Cu2CaSe2 (space group P-3m1) by r2SCAN -> electronic permittivity by r2SCAN 8.23
VNiKO4 (space group R-3) by r2SCAN+U -> formation energy -2.10 eV per atom
AlAgSr2As2Se (space group R3m) by HSE06 -> formation energy -1.11 eV per atom
Cu3Ni2SbO6 (space group C2/m), (001) surface, on: cation by r2SCAN+U -> adsorption energy of CO on a metal or metalloid ion -2.25 eV
Ti5HfN5 (space group C2/m) by r2SCAN -> formation energy -1.81 eV per atom
Sn2RaO5 (space group P2_1/c), (010) face by r2SCAN -> semilocal electron affinity 2.05 eV, semilocal ionisation energy 5.07 eV
Al2BeGeN4 (space group I-42m), (112) face by r2SCAN (remark: may be polar) -> surface energy 3.16 J/m²
Cu15O16 (space group P-1), (001) face by r2SCAN+U+rVV10 -> surface energy 0.40 J/m²
Bi2Sn2O7 (space group P41212), (112) surface by r2SCAN (remark: may be polar) -> surface energy 1.13 J/m²
Cr18Si5O33(CH3)5(BO3) (space group P3) by r2SCAN+U+rVV10 -> largest atomic moment 2.41 μB, magnetisation 0.00 T, lead of parallel spins over the best other order -85 meV per magnetic atom
PbPd5 (space group C2/m) by r2SCAN -> density 12.58 g/cm³, energy above competing phases 42 meV/atom, cohesive energy 4.06 eV/atom, states at Fermi level 0.68 per eV per atom
MoNbTiN3 (space group R3c), (11-20) face by r2SCAN -> work function 3.97 eV
Pt4NiTe8 (space group P3m1) by r2SCAN+rVV10 -> formation energy -0.32 eV per atom
GaZnCa2AsO3 (space group P4/nmm) by r2SCAN -> computed band gap 0.84 eV
TiRaO3 (space group R3m) by r2SCAN+rVV10 -> net magnetic moment 0.00 μB per atom
Ta3NbSi2 (space group Fmm2) by r2SCAN -> shear modulus 120 GPa, Young's modulus 306 GPa
Sc4Eu3O9 (space group R3) by r2SCAN -> formation energy -3.51 eV per atom
KBC7 (space group Pmmm) by r2SCAN -> computed band gap 0.00 eV
Sn2Ba5O9 (space group C2) by r2SCAN -> volume 17.1 Å³ per atom
Rh2ZnTe (space group P4/nmm) by r2SCAN -> formation energy -0.39 eV per atom
W5Sc2B7 (space group Cmcm) by r2SCAN -> density 12.00 g/cm³, energy above competing phases 92 meV/atom, cohesive energy 7.03 eV/atom, states at Fermi level 0.26 per eV per atom
AlCo2Sc (space group Fm-3m), (111) face by r2SCAN -> surface energy 2.12 J/m²
Al3Y4Sr4Ba4SiO17N2F (space group Cm) by r2SCAN -> shear modulus 69 GPa, Young's modulus 172 GPa
BaPdSe (space group Cmcm) by r2SCANh -> computed least direct gap 0.94 eV, computed band gap with spin-orbit coupling 0.92 eV, density 6.42 g/cm³, energy above competing phases 163 meV/atom
W3OsC2 (space group P-6m2), (20-21) surface by r2SCAN -> surface energy 3.52 J/m²
Cr8Se13 (space group C2/m) by r2SCAN -> formation energy -0.74 eV per atom
W4OsTe11O48 (space group P-1) by r2SCANh -> formation energy -1.24 eV per atom
TaCsN2 (space group I-42d) by HSE06 -> computed least direct gap 3.26 eV, computed band gap with spin-orbit coupling 3.14 eV [observed: TaCsN2 (Fd-3m): band gap 2.2 eV (powder, diffuse reflectance)]
HfY8N8F2 (space group R3m) by r2SCAN+rVV10 -> elongation of the equilibrium shape 1, flatness of the equilibrium shape 4.88, share of the equilibrium shape on its main form of face 66 %, mean surface energy of the equilibrium shape 0.65 J/m², formation energy of a 5 nm particle -2.224 eV per atom, sphericity of the equilibrium shape 0.58
TiPb2Ba3O9 (space group P-3m1) by HSE06 -> computed least direct gap 2.22 eV, computed band gap with spin-orbit coupling 2.15 eV, density 7.79 g/cm³, energy above competing phases 12 meV/atom
AlTiAu2 (space group Fm-3m), (111) face by r2SCAN -> surface energy 1.18 J/m²
ZnHPTeO6 (space group P2_1), (001) face by r2SCAN+rVV10 -> surface energy 0.40 J/m²